Formula, Symmetry, lab value, Method, Result
double perovskite NaCa2IO6, -, -, HSE, theoretical lowest direct bandgap 5.03 eV; theoretical fundamental gap including spin–orbit effects 4.90 eV; theoretical Eg^dir (with SOC) 5.03 eV
LiPbVO4, "P2_1/m, No. 11", -, HSE, theoretical lowest direct bandgap 4.47 eV; theoretical fundamental gap including spin–orbit effects 4.14 eV; theoretical Eg^dir (with SOC) 4.26 eV
RbSeO3F, "Pnma, No. 62", -, HSE, theoretical lowest direct bandgap 5.69 eV; theoretical fundamental gap including spin–orbit effects 5.67 eV
Fe2VO4, "C2/m, No. 12", -, r²SCAN+U, theoretical lowest direct bandgap 1.09 eV
K7NbAs4, "Pmn2_1, No. 31", band gap 1.8 eV, r²SCAN+rVV10, theoretical lowest direct bandgap 1.59 eV
SrY2GeN4, "Cmcm, No. 63", -, r²SCAN, theoretical lowest direct bandgap 1.49 eV
RbRhF5, Imma, -, r²SCAN, theoretical lowest direct bandgap 0.90 eV
Rb3KNp2Se6, "C2/m, No. 12", -, HSE, theoretical lowest direct bandgap 1.91 eV
BaPuCl5, "C2/c, No. 15", -, r²SCAN+U, theoretical lowest direct bandgap 1.91 eV; theoretical fundamental gap including spin–orbit effects 1.79 eV
Ag3TaBr2Cl6, "C2/m, No. 12", -, HSE, theoretical lowest direct bandgap 2.21 eV; theoretical fundamental gap including spin–orbit effects 2.09 eV; theoretical Eg^dir (with SOC) 2.11 eV
NbPOCl8, Pnma, -, r²SCAN+rVV10, theoretical lowest direct bandgap 2.76 eV
Tl2HgBr4, "C2/m, No. 12", -, r²SCAN+rVV10, theoretical lowest direct bandgap 2.23 eV; theoretical fundamental gap including spin–orbit effects 2.15 eV
C3HI2NS, "P2_1/c, No. 14", -, HSE, theoretical lowest direct bandgap 3.95 eV; theoretical fundamental gap including spin–orbit effects 3.80 eV; theoretical Eg^dir (with SOC) 3.92 eV
VBO4, P-1, -, HSE, theoretical lowest direct bandgap 4.23 eV; theoretical fundamental gap including spin–orbit effects 4.18 eV
Li4VF7, "F-43m, No. 216", -, HSE, theoretical lowest direct bandgap 3.79 eV
MgAl2(PO4)3, "Cc, No. 9", -, HSE, theoretical lowest direct bandgap 0.16 eV